| formula | space group | theory | result | expt. |
|---|---|---|---|---|
| WSb2 | Pnnm | GGA-PBEsol | density 10.48 g/cm³; mean distance to the nearest neighbour 2.744 Å; lattice constant a 6.443 Å; lattice constant b 6.980 Å; lattice constant c 3.011 Å; mean distance from the W site to its 6 nearest neighbours 2.752 Å | - |
| Nb2CSn MAX phase | - | r²SCAN | lattice constant a 3.266 Å; lattice constant c 13.78 Å; density 8.259 g/cm³; mean distance to the nearest neighbour 2.396 Å | a = 3.227, c = 13.874 Å (synchrotron powder X-ray diffraction), density = 8.4 g/cm³ (theoretical density from lattice parameters) |